Formula, Space group, Case, Theory, Result, measured
LaYSeS, "R3m, #160", -, LDA, computed band gap 0.00 eV, -
MgPbHg2S4, "Cm, #8", -, HSE06, formation energy from the elements -0.58 eV/atom, -
YNbO4, F-43m, -, DD-RSH-CAM, computed minimum direct energy gap 9.050 eV, "YNbO4 (monoclinic fergusonite, C2/c): band gap 4.55 eV (powder, UV-vis diffuse reflectance)"
Si3C, "C2/m, #12", -, LDA, volume 14.5 Å^3/atom, -
PbTe2, I4/mcm, -, LAK, DOS within ~0.2 eV of EF 0.037 states/eV per atom, -
HfNb3CN2, Imm2, -, GGA-PBEsol, intrinsic resistivity at 300 K 34.8 micro-ohm cm, -
PtSi2, Cmce, -, r²SCAN, volume 15.5 Å^3/atom, -
HfNi5, "Cmmm, #65", "biaxial ε∥ = +1.5%, (100) plane", r²SCAN, volume 12.0 Å^3/atom, -